[PBE0] Sn2S3Se in P-1, +0.8% biaxial strain in the (100) plane: calculated smallest direct gap = 2.366 eV
[evGW0@r²SCAN] AlB2N3 in No. 156, +1% isotropic strain within the (11-20) plane: calculated smallest direct gap = 6.085 eV
[optB88-vdW] cesium rubidium iridium telluride CsRb2Ir3Te6 in No. 8: calculated smallest direct gap = 0.980 eV
[PBEsol] Si7Ge9 in P3m1 (remark: doubtful: the gap is so narrow that the bands may be crossed or inverted): calculated smallest direct gap = 0.203 eV
[HSE06] CsBeAs in P4/nmm: calculated smallest direct gap = 1.264 eV, hole mass (harmonic mean over directions) = 0.279 m_e
[DD-RSH-CAM] RbKSb2S4 in No. 5, +0.8% isotropic strain within the (001) plane: calculated smallest direct gap = 3.128 eV
[HSE06+D3] 2H-WSe2, [11-20], [1-100] shear strain component = +2.4%: calculated smallest direct gap = 2.037 eV, energy relative to the unstrained cell = 3.135 meV/atom, shear stress = 2.072 GPa; vs expt.: WSe2 (P63/mmc): smallest direct gap 1.69 eV (as the energy of the A exciton, extrapolated to 0 K, by reflectance contrast spectroscopy, on a flake 20 nm thick)
[DD-RSH-CAM] Na4BaAs2 in R-3m: calculated smallest direct gap = 1.137 eV